Computed values

yttrium dititanate (Y2Ti2O7) (P2_1) by r²SCAN -> volume 11.7 Å³ per atom; vs measured: Y2Ti2O7 (Fd-3m): volume = 11.70 Å³/atom (293 K, diffraction)
YCuZnAl2 (I4mm) by r²SCAN -> volume 17.6 Å³ per atom
AlMo2Ti3 (P4/mmm) by r²SCAN -> volume 16.0 Å³ per atom
Ag5Ba2Mg5 (Pmmm) by r²SCAN -> volume 24.9 Å³ per atom
Cu2NiZn (C2/m) by r²SCAN -> volume 11.6 Å³ per atom; vs measured: Cu2NiZn (P4/mmm): volume = 12.01 Å³/atom (diffraction)
C16H19NO (P-1) by r²SCAN+rVV10 -> volume 8.5 Å³ per atom
HgO2Sr (R-3m) by r²SCAN -> volume 20.2 Å³ per atom; vs measured: HgO2Sr (P3221): volume = 20.14 Å³/atom (diffraction)
IrNiW2 (Pmmm) by r²SCAN -> volume 14.1 Å³ per atom
CeN4SrTc (P2_1/m) by r²SCAN -> volume 16.9 Å³ per atom
Cl8CsGeMn2 (P-3) by r²SCAN+U+rVV10 -> volume 26.4 Å³ per atom
Mg5Ni6Si (Immm) by r²SCAN -> volume 13.2 Å³ per atom
Cs3InSe3 (C2/m) by r²SCAN+rVV10 -> volume 40.6 Å³ per atom
Al2NiZr2 (C2/c) by r²SCAN -> volume 17.5 Å³ per atom
Li2HgMnCl6 (R3) by r²SCAN+U -> volume 21.3 Å³ per atom
Ho2O6Rb3Tm (C2/m) by r²SCAN -> volume 16.7 Å³ per atom
dihydrogen sulfide (H2S) (I4_1/acd) by r²SCAN+rVV10 -> volume 15.7 Å³ per atom; vs measured: H2S (P42): volume = 15.50 Å³/atom (diffraction)